Computed values

ReWS<sub>3</sub>Se (P3m1) was studied in LDA (VWN) (remark: doubtful), where its spin polarisation near the Fermi level equals -10.00 %.
Ga<sub>7</sub>P<sub>4</sub>Sb<sub>3</sub> (Cm) (Cm order with 57% unlike pairs) was studied in GGA-PBEsol (remark: doubtful: it includes the strain energy of another functional's geometry), where its energy relative to the Cm order with 52% unlike pairs equals -5.878 meV/atom.
Within r²SCAN, ZnSnPAs (I2<sub>1</sub>2<sub>1</sub>2<sub>1</sub>) is found to have a hole mass (harmonic mean over directions) of 0.124 m_e.
Se (selenium) (Pmc2<sub>1</sub>) (at 1.5 GPa) was studied in PBE+D3(BJ), where its density of states at the Fermi level equals 0.481 states/eV per atom and its enthalpy relative to the P3121 structure equals 84.99 meV/atom.
Ba2NI (R-3m) was studied in GGA-PBE, where its volume equals 33 Å³ per atom.
Rb<sub>2</sub>K<sub>2</sub>Cr<sub>2</sub>O<sub>5</sub> (P2<sub>1</sub>/c) was studied in PBE+U, where its calculated gap between filled and empty bands at the mesh's k-points, which can be wider than the band gap (0 if under 0.1 eV) equals 0.40 eV.
Within B3LYP, Ba<sub>5</sub>P<sub>4</sub> (Pnma) is found to have a calculated smallest direct gap of 2.340 eV.
Within HSE06@PBE, SnWO<sub>5</sub> (I4mm) is found to have a calculated band gap of 4.0 eV.
rock salt chromium nitride was studied in r2SCAN+rVV10 (remark: not the ground state), where its magnetic moment equals 1.5 μB per atom.
Within PBE+D3, zinc blende strontium oxide (F-43m) is found to have an energy relative to the rocksalt structure of 192.2 meV/atom.
Within GGA-PBEsol, cubic Laves phase ZrNi<sub>2</sub> is found to have a density of 8.537 g/cm³, a mean distance to the nearest neighbour of 2.570 Å, a lattice constant a of 6.873 Å and a mean distance from the Zr site to its 16 nearest neighbours of 2.881 Å. Experimentally, ZrNi2 (Fd-3m) has a = 6.902 Å (C15, X-ray diffraction).
LiBO2 (P3m1) was studied in PBE+D3(BJ), where its volume equals 7 Å³ per atom. Experimentally, LiBO2 (P21/c) has a volume of 9.26 Å³/atom (diffraction).
Within vdW-DF-cx, Zr<sub>3</sub>NbC<sub>4</sub> (R-3m) is found to have a calculated band gap of 0.0 eV.
Within GGA-PBEsol, NaSb (P4/mmm) (remark: doubtful) is found to have a density of states within about 0.2 eV of the Fermi level of 0.336 states/eV per atom.
Within SCAN, MnZn<sub>3</sub> (Pm-3m) (remark: not the ground state) is found to have a magnetic moment of 0.8 μB per atom.
Li7Ag2N3 (R-3m) was studied in GGA-PBEsol, where its calculated band gap equals 0.5 eV.